DFT results

formula & space group & system & observed & theory & remark & result \\
\hline
CrPdNi4 & F-43m & - & - & HSE06 & not the ground state & volume 12.6 Å³/atom \\
CaCuPtSi$_2$ & I$\bar{4}$m2 & -1.2% (001) biaxial strain & - & r2SCAN+SOC & - & volume 16.5 Å³/atom \\
C$_2$H$_3$CuClN & P2$_1$/m & lattice fixed to that of C$_2$H$_3$AuClN & - & r2SCAN+D3(BJ) & - & lowest optical phonon at the zone centre (negative if imaginary) 24.68 cm⁻¹ \\
ordered Mg$_{0.5}$Hg$_{0.5}$Te & P3m1 & - & - & LDA+SOC & - & bulk modulus 42 GPa \\
CGe3 & P-4m2 & - & - & PBEsol & - & elastic constant C33 182.2 GPa; elastic constant C44 83.20 GPa; Poisson's ratio (Hill average) 0.239; Vickers hardness (empirical estimate) 9.670 GPa; longitudinal speed of sound in a polycrystal 5.742 km/s; transverse speed of sound in a polycrystal 3.362 km/s \\
Ag$_3$VSe$_4$ & P$\bar{4}$3m & - & - & HSE06 & - & theoretical smallest direct gap 1.794 eV \\
IrCu & I4$_1$/amd & lattice fixed to that of IrRh & - & r²SCAN & - & resistivity times mean free path, ρλ (in the basal plane) 9.329 10⁻¹⁶ Ω m²; resistivity times mean free path, ρλ (along c) 10.86 10⁻¹⁶ Ω m² \\
ScSbSe & I4/mmm & - & - & LDA & - & formation energy -1.07 eV/atom \\
HgAs$_2$ & Fmmm & - & - & LMBJ & - & theoretical band gap 0.00 eV \\
Mg$_2$SiGeSb$_4$ & I$\bar{4}$ & - & - & HSE06 & - & theoretical band gap 1.11 eV \\
ZnGa2ZrN4 & I-4 & - & - & HSE06 & - & formation energy -0.69 eV/atom \\
3R-molybdenum diselenide & - & ε_[1$\bar{1}$00] = +0.5%, uniaxial & MoSe2 (monolayer, P63/mmc): highest zone-centre phonon 355.1 cm⁻¹ (monolayer, 4 K, near-resonant Raman) & GFN1-xTB (tight binding) & without LO-TO splitting & highest zone-center phonon 289 cm-1 \\
CsAg2F3 & Immm & - & - & PBEsol & - & volume 18.6 Å³/atom \\
InGaPSb & P3m1 & [0001]–[1$\bar{1}$00] shear strain: +4.5% & - & TASK & - & theoretical band gap 0.72 eV \\
Na2HfTeO6 & R-3 & - & - & PBEsol & - & elastic constant C13 84.72 GPa; elastic constant C33 236.2 GPa; elastic constant C44 63.74 GPa; Poisson's ratio (Hill average) 0.266; longitudinal speed of sound in a polycrystal 6.242 km/s; transverse speed of sound in a polycrystal 3.522 km/s \\
scheelite-type zirconium silicate & - & - & - & PBEsol & - & theoretical smallest direct gap 4.331 eV \\
MgRuAl & Pmmm & - & - & PET-OMat-S (machine-learned potential) & - & bulk modulus 93 GPa \\
lonsdaleite germanium & - & - & Ge (Fd-3m): volume 22.64 Å³/atom (298 K, diffraction) & PBEsol & - & volume 22.8 Å³/atom \\
Cd$_2$ScGe & P4/mmm & lattice fixed to that of Mg$_2$ScGe & - & HSE06 & doubtful & mean Fermi velocity 9.551 10⁵ m/s \\
BaPdO$_3$ & Pm$\bar{3}$m & - & - & LDA & - & volume 12.9 Å³/atom \\
MgCdZn$_2$S$_4$ & Cm & +0.8% (001) biaxial strain & - & r²SCAN & - & energy relative to the unstrained cell 0.762 meV/atom; mean in-plane stress, positive in tension 0.699 GPa \\
La$_4$Te$_3$SeS$_3$ & C2 & - & - & PET-OMAD-S+D3(BJ) (machine-learned potential) & - & volume 30.5 Å³/atom \\
NaRhGa & P4/nmm & - & - & MACE-MPA-0 (machine-learned potential) & without LO-TO splitting & highest zone-center phonon 234 cm-1 \\
Ga2Al2B2Sb3P3 & C2 & - & - & evGW@r2SCAN & - & theoretical band gap 1.08 eV \\
CsRbHgGeSe4 & I-4 & - & - & PBEsol & doubtful & mean electronic relative permittivity 6.490; long-wavelength refractive index (mean over directions) 2.548 \\
Fr$_2$BaSrF$_6$ & Fm$\bar{3}$m & - & - & PBEsol & - & mean electronic relative permittivity 2.396; long-wavelength refractive index (mean over directions) 1.548; birefringence (extraordinary less ordinary index) 0.000 \\
CsYHgBr6 & P312 & at 3 GPa & - & HSE06 & - & theoretical smallest direct gap 3.086 eV \\
In$_3$Ga$_3$N$_5$As & P3m1 & - & - & PET-OMat-S (machine-learned potential) & - & volume 15.7 Å³/atom \\
PtNi$_2$Si$_4$ & R$\bar{3}$m & - & - & GFN1-xTB (tight binding) & - & shear modulus (Hill average) 27.73 GPa; Young's modulus (Hill average) 75.03 GPa; elastic constant C11 144.2 GPa; elastic constant C12 94.35 GPa; elastic constant C13 48.98 GPa; elastic constant C33 114.3 GPa \\
NiAs-type SnCu & P63/mmc & +2% biaxial strain in the (0001) plane, other dimensions held & - & r²SCAN & - & lowest optical phonon at the zone centre (negative if imaginary) 98.35 cm⁻¹ \\
InGa$_3$Al$_2$P$_6$ & C222 & - & - & Hartree-Fock & - & volume 22.1 Å³/atom \\
SrCa4CdSe6 & C2/m & - & - & PBEsol & - & theoretical smallest direct gap 1.945 eV \\